crystal; space group; method; remark; mean atomic volume [A^3/atom]; measured
monoclinic lithium barium calcium phosphide (Li2BaCaP2); C2/m; r2SCAN; -; 22.2; -
Au2O3; Fdd2; SevenNet-l3i5 (machine-learned potential); -; 14.1; volume = 12.95 Å³/atom (diffraction)
rhombohedral GaAl2B2As5; R3m; r²SCAN+D4; -; 18.9; -
CaZnAsCl; R-3m; PET-OMAD-S+D3(BJ) (machine-learned potential); -; 21.6; -
orthorhombic zinc vanadium oxide (ZnVO3); Pnma; r2SCAN; -; 9.6; -
monoclinic Pb3STeSe; C2/m; PBEsol; -; 29.0; -
trigonal rubidium lithium manganese hydride (Rb2LiMnH6); P-3m1; PBEsol; -; 14.4; -
orthorhombic cobalt nickel palladium silicide (Co2NiPd2Si10); Immm; PBEsol; -; 13.8; -
orthorhombic intermetallic MoWCo4Ni2; Cmmm; SevenNet-0 (machine-learned potential); -; 11.9; -
trigonal Mg2GeO4; P-3m1; r²SCAN+D3(BJ); -; 10.8; Mg2GeO4 (Fd-3m): volume = 10.01 Å³/atom (diffraction)
Cs2SrSn2Se4; C2/m; PBEsol; -; 33.9; -
orthorhombic PtSO4; Cmcm; SevenNet-0 (machine-learned potential); doubtful: it relaxed to a cell whose proportions differ from the given one's by over 8%; 13.1; -
monoclinic Pb4Se3Te; P21/m; PBEsol; -; 29.5; -
KNa3Ag2SbBi; Pm; HSE06; -; 29.5; -
La3Pt2AuIn3; P-62m; HSE06; -; 24.4; -
orthorhombic La2Pt2SiGe3; Amm2; PBEsol; -; 20.3; -
HfTa2Sn; P21/m; PBEsol; -; 19.7; -
RhAsS; P213; r²SCAN+D3(BJ); -; 16.1; -
monoclinic gallium aluminum arsenide (Ga2Al3As5); Cm; r²SCAN+D3(BJ); -; 22.5; -
Co3PtAl4; R3; r2SCAN; -; 12.7; -
LiAgHgBr4; I-4; HSE06; -; 32.0; -
rhombohedral palladium telluride (Pd3Te4); R-3m; r2SCAN; -; 23.9; -
K2NiF4-type Sr2TiO4; -; SevenNet-l3i5 (machine-learned potential); -; 14.0; volume = 13.58 Å³/atom (diffraction)
hexagonal barium chromium nitride (Ba3CrN3); P63/m; SevenNet-0 (machine-learned potential); -; 24.8; -
monoclinic strontium copper bismuth selenide (SrCuBiSe3); P21/m; PBEsol; -; 25.7; -
vacancy-ordered double perovskite Rb2SnBr6; Fm-3m; OFR2; -; 32.8; -
orthorhombic Tl2VCl3F3; Fmm2; PET-OMat-S (machine-learned potential); -; 24.7; -
Mg3ZrTa2Zn3Sn3; P-1; r2SCAN; -; 18.5; -
monoclinic MnAsSe; P21/c; PET-OMat-S (machine-learned potential); -; 16.8; -
cubic intermetallic Nb4MnFe3; Im-3m; SevenNet-l3i5 (machine-learned potential); -; 14.2; -
Pd3Au3InSb; Pm; PBEsol; -; 17.0; -
FePt4Ni4; I4/mmm; MACE-MPA-0 (machine-learned potential); -; 13.3; -